DFT results

| compound | space group | functional | remark | formation energy [eV/atom] | lab value |
|---|---|---|---|---|---|
| trigonal AlYO3 (aluminum yttrium oxide) | No. 156 | SCAN | - | -3.36 | AlYO3 (perovskite, Pnma): formation enthalpy -1813.4 kJ/mol (298 K) |
| TiAlCu2 | P4mm | LDA | - | -0.21 | - |
| tetragonal ordered AgAl0.5Ga0.5Te2 | No. 82 | r²SCAN+rVV10 | doubtful: it includes the strain energy of another functional's geometry | -0.35 | - |
| rhombohedral ordered In0.5Al0.5Sb | No. 160 | LDA | - | -0.11 | - |
| HfMoSi | P3m1 | PBE | - | -0.10 | - |
| cubic CaAuSb (calcium gold antimonide) | No. 216 | PBEsol | - | -0.83 | - |
| Ti2CuAl | P4/mmm | PBE | - | -0.23 | - |
| trigonal Ta3VC2 (tantalum vanadium carbide) | No. 156 | PET-OMat-S (machine-learned potential) | - | -0.57 | - |
| trigonal CaBe2P2 (calcium beryllium phosphide) | No. 164 | PET-OMat-S (machine-learned potential) | - | -0.75 | - |
| hexagonal ReB2 | P63/mmc | PBEsol | - | -0.45 | - |
| orthorhombic Nb-Al compound Nb3Al | No. 71 | PBE | doubtful: it includes the strain energy of another functional's geometry | -0.11 | Nb3Al (Pm-3n): formation enthalpy -77 kJ/mol, or -0.2 eV/atom (powder, 298 K, Knudsen effusion vapour pressure) |
| cubic ordered CdSe0.25S0.75 | No. 215 | PET-OMAD-S (machine-learned potential) | - | -0.61 | - |
| Nb3Sb | Pm-3n | PBE | - | -0.26 | - |
| tetragonal YAlN2 (yttrium aluminum nitride) | No. 129 | r2SCAN | - | -1.48 | - |
| orthorhombic W2CSi | No. 25 | PBEsol | - | 0.06 | - |
| NiCu3 | P4/mmm | PBEsol | - | 0.01 | - |